When a Pb_Ga center (site 1 of 2) in hexagonal Ga2AlN3 (P63mc, hexagonal) (1/12 substitution) is calculated with DFT-r2SCAN, the substitution energy is 4.59 eV.
When zinc-blende HgSe (110) (F-43m, cubic) (d_slab = 4.4 Å) is calculated with DFT-PBE, the E_vac − E_CBM is 4.30 eV.
As measured, In5P2As3 (alloy, F-43m) has a band gap of 0.79 eV (film, 77 K, photoluminescence). When In5P2As3 (R3m) is calculated with DFT-PBE, the calculated E_gap is 0.00 eV.
We ran DFT-PBE on Sc6GaB2Al3N12 (P31m) and found that its average electron effective mass is 0.46 mₑ.
We ran DFT-PBEsol on trigonal ordered Hg0.25Cd0.5Zn0.25O (11-20) (P3m1, trigonal) (d_slab = 8.7 Å) and found that its surface energy γ is 0.54 J m⁻².
We ran GFN1-xTB (tight binding) on a C_i^0 center in cubic Si4Ge3C (P-43m, cubic) (32-atom supercell) and found that its electronic density of states near the Fermi level (within about 0.4 eV) is 0.320 states/eV per atom.
When a Bi_Sn center (next to 3 S and 3 Se) in trigonal TiSn2S3Se3 (P3m1, trigonal) (12.5% Bi substitution) is calculated with rev-vdW-DF2, the electronic density of states near the Fermi level (within about 0.4 eV) is 0.228 states/eV per atom.
We ran DFT-PBE on a Mn_Fe center in rhombohedral BiFeO3 (1/6 substitution) and found that its unit-cell edge length a is 5.613 Å, its c-axis lattice parameter is 14.02 Å, its average bond length at the dopant site (6 nearest neighbors) is 2.014 Å and its volume change per atom is -0.195 %.